Calculations on a 2D form of Bi5SbSeTe8 with PBE+D3(BJ) yield an ionization potential (IP) of 5.25 eV. Calculations on a 2D form of W2SSe3 in C2/m, No. 12 (1-layer) with r²SCAN+D3(BJ) (remark: doubtful) yield an ionization potential (IP) of 5.28 eV. With PBE, we obtain for a (11-20)-oriented In3PAs2 surface in P3m1, No. 156 (4.3-Å-thick slab) an ionization potential (IP) of 5.20 eV. With PBE, we obtain for a 2D form of chromium silicon telluride (CrSiTe3) an ionization potential (IP) of 4.99 eV. Calculations on a 2D form of lead bromide (PbBr2) in P-3m1, No. 164 (number of layers: 3) with PBE yield an ionization potential (IP) of 6.84 eV. With PBE+D3, we obtain for a 2D form of Bi2Te2S in R3m, No. 160 (1-layer) (remark: doubtful) an ionization potential (IP) of 5.26 eV. With HSE06@PBE, we obtain for a (100)-oriented CdZn2S2Se surface in Imm2, No. 44 (7.9-Å-thick slab) an ionization potential (IP) of 6.54 eV. Calculations on a (11-20)-oriented YInN2 surface in R-3m, No. 166 (6.9-Å-thick slab) with PBE yield an ionization potential (IP) of 3.76 eV. With HSE06, we obtain for a (001) film of InCl (about 9 Å thick, with Ag for the outermost In) an ionization potential (IP) of 6.49 eV. With vdW-DF2, we obtain for a (100)-oriented BaZnPF surface in P4/nmm, No. 129 (4.2-Å-thick slab) an ionization potential (IP) of 4.04 eV. Calculations on a sheet of Hf3ZrSe5S3 with PBEsol yield an ionization potential (IP) of 5.79 eV. Calculations on the (110) face of tin tungstate (SnWO4) in I4_1md, No. 109 (4.8-Å-thick slab) with r2SCAN (remark: doubtful: the cells may differ in a second way, such as a distortion that only some of them made, so their differences needn't come from the stated change) yield an ionization potential (IP) of 6.52 eV. With RPBE, we obtain for a (11-20) film of GaAlN2 (about 8 Å thick) an ionization potential (IP) of 5.58 eV. With PW91, we obtain for a (11-20)-oriented Li2HCl surface in R-3m, No. 166 (15.0-Å-thick slab) an ionization potential (IP) of 5.53 eV. With LDA, we obtain for the (11-20) surface of CdHg2S3 in P3m1 (8.5 Å film) an ionization potential (IP) of 5.99 eV. With PBEsol, we obtain for the (100) face of silica (SiO2) in Pna2_1, No. 33 (5.1-Å-thick slab) an ionization potential (IP) of 8.39 eV. As measured, SiO2 (amorphous) has an ionisation energy of 9.4 eV. With PBE+D3, we obtain for a 2D form of Bi2InSbS6 in Cm, No. 8 (1-layer) an ionization potential (IP) of 6.61 eV. With LDA, we obtain for a (110)-oriented film of indium arsenide (InAs) (slab thickness of about 11 Å) an ionization potential (IP) of 4.96 eV. With PBEsol, we obtain for the (001) face of nickel tungstate (NiWO4) in P2/c, No. 13 (7.4-Å-thick slab) an ionization potential (IP) of 6.29 eV. Calculations on the (11-20) surface of wurtzite HgSe in P63mc (6.6 Å film) with r2SCAN yield an ionization potential (IP) of 5.77 eV. Measurements on HgSe (F-43m) find an ionisation energy of 5.8 eV (photoelectric threshold). Calculations on a (11-20)-oriented MgZnO2 surface in R3m, No. 160 (8.2-Å-thick slab) with HSE06@PBE yield an ionization potential (IP) of 6.99 eV. With LDA, we obtain for a (100)-oriented GeSi2 surface in C2/m, No. 12 (slab thickness 5.8 Å, H-passivated) an ionization potential (IP) of 4.96 eV. Calculations on a (111)-oriented vacancy-ordered double perovskite cesium hafnium chloride surface (11.9-Å-thick slab) with PBE yield an ionization potential (IP) of 6.83 eV. With rev-vdW-DF2, we obtain for a 2D form of W2SeTe3 in C2/m, No. 12 (1-layer) (remark: doubtful) an ionization potential (IP) of 5.12 eV. Calculations on the (11-20) surface of MgSiN2 in R3m (6.2 Å film) with HSE06@PBE yield an ionization potential (IP) of 5.84 eV. With PBE, we obtain for the (11-20) surface of CsAsF6 in R-3 (3.7 Å film) an ionization potential (IP) of 8.97 eV. With LDA, we obtain for a (10-10)-oriented wurtzite zinc oxide surface in P6_3mc, No. 186 (5.7-Å-thick slab) an ionization potential (IP) of 6.29 eV. Experiment gives it an ionisation energy of 7.82 eV ((10-10) face). With HSE06@PBE, we obtain for a (110)-oriented film of cadmium selenide (CdSe) (t ≈ 9 Å, outermost Se atoms replaced with Te) an ionization potential (IP) of 5.65 eV. Calculations on a 2D form of Si2AsP with PBE+D3(BJ) (remark: doubtful) yield an ionization potential (IP) of 5.63 eV. With PBE, we obtain for a neutral Te vacancy (next to 2 Bi and 1 Sb) in a sheet of BiSbSeTe2 (20-site supercell) (remark: doubtful) an ionization potential (IP) of 4.71 eV. With HSE06@PBE, we obtain for a (100)-oriented matlockite-type lanthanum oxychloride surface (4.1-Å-thick slab) an ionization potential (IP) of 8.03 eV. With HSE06@PBE, we obtain for the (100) surface of GaAl2Sb2As in Imm2 (10.7 Å film) an ionization potential (IP) of 5.24 eV.